According to PBE, TaVO5 in I4mm (at 8 GPa) has a lattice constant a of 5.087 Å, a lattice constant c of 8.818 Å, a density of 4.540 g/cm³, a mean distance to the nearest neighbour of 1.777 Å, a shortest distance from Ta to its first shell of neighbours of 1.846 Å and a longest distance from Ta to its first shell of neighbours of 1.907 Å.
According to PBEsol, Sn3Mn6ScSi3 in P-6m2 has a lattice constant a of 5.092 Å, a lattice constant c of 8.535 Å, a density of 7.061 g/cm³, a mean distance to the nearest neighbour of 2.556 Å, a shortest distance from Mn to its first shell of neighbours of 2.483 Å and a longest distance from Mn to its first shell of neighbours of 2.672 Å.
According to r2SCAN, Nb3Zr2C2N3 in R3m (at 12 GPa) has a lattice constant a of 3.158 Å, a lattice constant c of 38.51 Å, a density of 7.898 g/cm³, a mean distance to the nearest neighbour of 2.209 Å, a shortest distance from N to its first shell of neighbours of 2.218 Å and a longest distance from N to its first shell of neighbours of 2.286 Å.
At the r2SCAN level, ordered In0.5Al0.5P0.5As0.5 in Pm shows a lattice constant a of 7.085 Å, a lattice constant b of 4.085 Å, a lattice constant c of 10.02 Å, a density of 4.253 g/cm³, a mean distance to the nearest neighbour of 2.459 Å and a β of the conventional cell of 90.08 °.
At the r2SCAN level, Si4GeSn3 in Cm (+1% uniaxial strain along [100]) shows a lattice constant a of 8.423 Å, a lattice constant b of 8.272 Å, a lattice constant c of 5.894 Å, a density of 4.376 g/cm³, a mean distance to the nearest neighbour of 2.493 Å and a shortest distance from Si to its first shell of neighbours of 2.425 Å.
According to PBE, WMoN2 in P-3m1 (+1% biaxial strain in the (0001) plane) has a lattice constant a of 2.886 Å, a lattice constant c of 5.715 Å, a density of 12.40 g/cm³, a mean distance to the nearest neighbour of 2.191 Å, a shortest distance from Mo to its first shell of neighbours of 2.202 Å and a longest distance from Mo to its first shell of neighbours of 2.202 Å.
At the PBEsol level, W4Nb in Fmmm shows a lattice constant a of 3.168 Å, a lattice constant b of 4.485 Å, a lattice constant c of 22.53 Å, a density of 17.19 g/cm³, a mean distance to the nearest neighbour of 2.727 Å and a shortest distance from Nb to its first shell of neighbours of 2.746 Å.
At the PBE level, Sr2HfTiO6 in Amm2 (-3% uniaxial strain along [010]) shows a lattice constant a of 8.055 Å, a lattice constant b of 5.592 Å, a lattice constant c of 5.870 Å, a density of 6.249 g/cm³, a mean distance to the nearest neighbour of 2.088 Å and a shortest distance from O to its first shell of neighbours of 1.855 Å.
As measured, CaCH2O3Cl (C2/m) has b = 7.38 Å (single crystal, 297 K, single-crystal X-ray diffraction, on the paper's own axes). According to PBEsol, novgorodovaite (CaCH2O3Cl) has a lattice constant a of 9.774 Å, a lattice constant b of 7.256 Å, a lattice constant c of 6.921 Å, a density of 2.471 g/cm³, a mean distance to the nearest neighbour of 1.412 Å and a β of the conventional cell of 131.1 °.
At the PBEsol level, ordered Sn0.375Si0.625 in Cmm2 shows a lattice constant a of 8.186 Å, a lattice constant b of 8.277 Å, a lattice constant c of 5.874 Å, a density of 4.144 g/cm³, a mean distance to the nearest neighbour of 2.471 Å and a shortest distance from Si to its first shell of neighbours of 2.407 Å.
Experimentally, CdF2 (Fm-3m) has a = 5.389 Å (fluorite) and a density of 6.33 g/cm³ (298 K). At the PBE level, fluorite CdF2 in Fm-3m shows a lattice constant a of 5.491 Å, a density of 6.033 g/cm³, a mean distance to the nearest neighbour of 2.378 Å, a shortest distance from Cd to its first shell of neighbours of 2.378 Å and a longest distance from Cd to its first shell of neighbours of 2.378 Å.
At the r2SCAN level, Al3Sc4N7 in R-3m (-3% biaxial strain in the (0001) plane) shows a lattice constant a of 2.970 Å, a lattice constant c of 52.70 Å, a density of 4.439 g/cm³, a mean distance to the nearest neighbour of 2.099 Å, a shortest distance from Al to its first shell of neighbours of 2.053 Å and a longest distance from Al to its first shell of neighbours of 2.055 Å.
According to PBE, LaLuAl2O6 in I-42m has a lattice constant a of 5.306 Å, a lattice constant c of 7.578 Å, a density of 7.221 g/cm³, a mean distance to the nearest neighbour of 2.007 Å, a shortest distance from O to its first shell of neighbours of 1.895 Å and a longest distance from O to its first shell of neighbours of 1.924 Å.
At the PBE level, IrMn3N in P-4m2 shows a lattice constant a of 3.865 Å, a lattice constant c of 3.858 Å, a density of 10.69 g/cm³, a mean distance to the nearest neighbour of 2.076 Å, a shortest distance from Mn to its first shell of neighbours of 1.929 Å and a longest distance from Mn to its first shell of neighbours of 1.936 Å.
At the PBEsol level, ScInYGaN4 in P2/m (+1.6% uniaxial strain along [100]) shows a lattice constant a of 5.735 Å, a lattice constant b of 3.195 Å, a lattice constant c of 5.670 Å, a density of 6.385 g/cm³, a mean distance to the nearest neighbour of 2.210 Å and a shortest distance from In to its first shell of neighbours of 2.246 Å.
At the PBE level, MnRhAg2 in Fm-3m (at 3 GPa) (remark: doubtful) shows a lattice constant a of 6.338 Å, a density of 9.747 g/cm³ and a mean distance to the nearest neighbour of 2.744 Å.
According to PBEsol, In4Ag3Au in P3m1 (+0.8% uniaxial strain along [0001]) has a lattice constant a of 3.201 Å, a lattice constant c of 18.27 Å, a density of 10.04 g/cm³, a mean distance to the nearest neighbour of 2.882 Å, a shortest distance from In to its first shell of neighbours of 2.874 Å and a longest distance from In to its first shell of neighbours of 3.254 Å.
At the PBE level, ordered HfGa0.5Al0.5 in Cmmm (+1% biaxial strain in the (010) plane) shows a lattice constant a of 6.069 Å, a lattice constant b of 8.135 Å, a lattice constant c of 3.044 Å, a density of 10.03 g/cm³, a mean distance to the nearest neighbour of 2.959 Å and a shortest distance from Ga to its first shell of neighbours of 2.959 Å.
Measurements on ZrO2 (tetragonal, P42/nmc) at ambient pressure find a = 5.11 Å (face-centred fluorite-type cell) and a density of 6.1 g/cm³ (high-temperature form). According to PBEsol, ZrO2 in P42/nmc (at 2.5 GPa) has a lattice constant a of 3.564 Å, a lattice constant c of 5.134 Å, a density of 6.275 g/cm³, a mean distance to the nearest neighbour of 2.068 Å, a shortest distance from Zr to its first shell of neighbours of 2.068 Å and a longest distance from Zr to its first shell of neighbours of 2.068 Å.
As measured, unstrained NbAgO3 (phase not stated) has a density of 6.8 g/cm³ (theoretical (X-ray) density). At the PBEsol level, NbAgO3 in Cmcm (-1% uniaxial strain along [001]) shows a lattice constant a of 7.751 Å, a lattice constant b of 7.854 Å, a lattice constant c of 7.766 Å, a density of 6.990 g/cm³, a mean distance to the nearest neighbour of 2.071 Å and a shortest distance from Ag to its first shell of neighbours of 2.336 Å.
According to PBE+U, NiCuCs2F6 in P4/mmm has a lattice constant a of 4.244 Å and a lattice constant c of 8.535 Å.
Experiment gives unstrained Bi2Mg2Yb (P-3m1) a = 4.732, c = 7.652 Å (single crystal, single-crystal X-ray diffraction at 200 K). At the PBE level, Bi2Mg2Yb in P-3m1 (-1.2% biaxial strain in the (0001) plane) shows a lattice constant a of 4.708 Å, a lattice constant c of 7.718 Å, a density of 7.168 g/cm³, a mean distance to the nearest neighbour of 2.989 Å, a shortest distance from Bi to its first shell of neighbours of 2.918 Å and a longest distance from Bi to its first shell of neighbours of 3.273 Å.
At the PBEsol level, AlInScN3 in Imm2 (+1.6% uniaxial strain along [001]) shows a lattice constant a of 3.099 Å, a lattice constant b of 4.439 Å, a lattice constant c of 9.451 Å, a density of 5.843 g/cm³, a mean distance to the nearest neighbour of 2.132 Å and a shortest distance from Sc to its first shell of neighbours of 2.150 Å.
At the LDA level, InCu2ScO4 in C2/m (-2% biaxial strain in the (001) plane) shows a lattice constant a of 11.25 Å, a lattice constant b of 3.159 Å, a lattice constant c of 5.696 Å, a density of 5.795 g/cm³, a mean distance to the nearest neighbour of 1.867 Å and a shortest distance from In to its first shell of neighbours of 2.134 Å.
According to PBEsol, ZnB2CSi in Pmn21 has a lattice constant a of 2.878 Å, a lattice constant b of 10.87 Å, a lattice constant c of 3.955 Å, a density of 3.411 g/cm³, a mean distance to the nearest neighbour of 1.839 Å and a shortest distance from B to its first shell of neighbours of 1.577 Å.
Experiment gives SnNi2Mg (Fm-3m) a = 6.05 Å. At the PBEsol level, SnNi2Mg in Fm-3m shows a lattice constant a of 6.092 Å, a density of 7.648 g/cm³ and a mean distance to the nearest neighbour of 2.638 Å.
In the lab, MoGe2 (β, I4/mmm) at ambient pressure shows a = 3.313, c = 8.195 Å (X-ray diffraction). In the lab, MoGe2 (β, MoSi2 type, I4/mmm) at ambient pressure shows a density of 8.91 g/cm³ (calculated from X-ray cell). According to PBEsol, β-MoGe2 (at 3 GPa) has a lattice constant a of 3.279 Å, a lattice constant c of 8.147 Å, a density of 9.145 g/cm³, a mean distance to the nearest neighbour of 2.656 Å and a mean distance from the Mo site to its 10 nearest neighbours of 2.686 Å.
According to PBEsol, AuGaSeTe in R3m (-0.5% biaxial strain in the (0001) plane) has a lattice constant a of 4.274 Å, a lattice constant c of 20.46 Å, a density of 7.285 g/cm³, a mean distance to the nearest neighbour of 2.495 Å, a shortest distance from Te to its first shell of neighbours of 2.718 Å and a strain normal to the (0001) plane of 0.348 %.
According to PBE+U, Lu3MnO6 in Cmc21 has a lattice constant a of 8.793 Å, a lattice constant b of 10.66 Å and a lattice constant c of 5.331 Å.
At the PBE level, Sr4AgCuO8 in C2/m shows a lattice constant a of 13.04 Å, a lattice constant b of 4.023 Å, a lattice constant c of 7.996 Å, a density of 5.403 g/cm³, a mean distance to the nearest neighbour of 2.121 Å and a β of the conventional cell of 107.9 °.
According to PBE, NiCo2Si6 in P-3m1 (+2.4% biaxial strain in the (11-20) plane) has a lattice constant a of 3.842 Å, a lattice constant c of 9.574 Å, a density of 4.784 g/cm³, a mean distance to the nearest neighbour of 2.326 Å, a shortest distance from Si to its first shell of neighbours of 2.315 Å and a longest distance from Si to its first shell of neighbours of 2.797 Å.
At the r2SCAN level, Co2PdFe in I4/mmm (+1.2% biaxial strain in the (001) plane) shows a lattice constant a of 3.705 Å, a lattice constant c of 7.236 Å, a density of 9.363 g/cm³, a mean distance to the nearest neighbour of 2.589 Å, a shortest distance from Fe to its first shell of neighbours of 2.589 Å and a longest distance from Fe to its first shell of neighbours of 2.620 Å.